Crystal	Symmetry	Case	Theory	Remark	Result	experimental value
Sr2CdP2	Cmc21	-	PBEsol	doubtful	εs 16.5	-
monoclinic MgPb2SnS4	C2/m, monoclinic	under 3 GPa	rMS-RPBEl	-	V/N 23.2 A^3/atom	-
tetragonal TaGeSi	I4mm, tetragonal	-	MACE-MPA-0 (machine-learned potential)	-	V/N 15.5 A^3/atom	-
In4AlSb3P2	Cm	-	r²SCAN+D4	-	computed direct band gap 0.478 eV	-
orthorhombic Y2Ir2Cu	Immm, orthorhombic	uniaxially strained by -4.5% along [010]	MACE-MPA-0 (machine-learned potential)	-	V/N 19.8 A^3/atom	-
rock-salt SrO	Fm-3m, cubic	-2.4% isotropic strain within the (110) plane	WC	-	computed energy gap 3.06 eV	unstrained SrO (Fm-3m): band gap 5.8 eV
zircon-type ScVO4	I41/amd	at 2 GPa	HSE06	-	volume strain εV -1.183 %	-
orthorhombic K2Pd3Se4	Fmmm, orthorhombic	-	r²SCAN	without LO-TO splitting	highest Γ-point phonon frequency 251 cm⁻¹	-
WZ InAs	-	uniaxially strained by -1.6% along [0001]	r²SCAN	-	computed energy gap 0.23 eV	InAs (wurtzite, P63mc): band gap 0.48 eV (nanostructure, 10 K, polarized photocurrent spectroscopy)
tetragonal Sb	I4/mmm, tetragonal	-	PBEsol	-	ρ 7.682 g/cm3; average nearest-neighbor distance 3.168 Å; lattice parameter a 3.168 Å; unit-cell parameter c 5.246 Å; avg. NN distance at the Sb site (12 neighbors) 3.355 Å	Sb (hexagonal, R-3m): density 6.684 g/cm³ (298 K)
rhombohedral LiAlSnPbO6	R3, rhombohedral	-	r²SCAN	-	ρ 6.823 g/cm3; average nearest-neighbor distance 1.955 Å; lattice parameter a 5.185 Å; unit-cell parameter c 14.29 Å; mean separation ⟨d⟩ between lead and its 6 closest neighbors 2.193 Å; mean separation ⟨d⟩ between tin and its 6 closest neighbors 2.071 Å	-
Sr2TiO3F2	P4/nmm	-	PBEsol	-	V/N 13.8 A^3/atom	-
MnP-type NiSi	Pnma	-	MS2	-	V/N 11.7 A^3/atom	volume 12.10 Å³/atom (diffraction)
orthorhombic BeZn3S2Se2	Cmm2, orthorhombic	+0.5% isotropic strain within the (001) plane	HSE06	-	computed energy gap 3.26 eV	-
zinc-blende ZnS	F-43m, cubic	+2% biaxial strain parallel to (110), zero out-of-plane strain	GW (G0W0 from HSE06)	-	computed energy gap 3.64 eV	unstrained ZnS (β, F-43m): band gap 3.6 eV (0 K)
Hf2PtS4Se2	C2/m	-	PET-MAD-S 1.6+D3(BJ) (machine-learned potential)	-	lowest zone-centre optic mode frequency (negative when imaginary) 42.15 cm⁻¹	-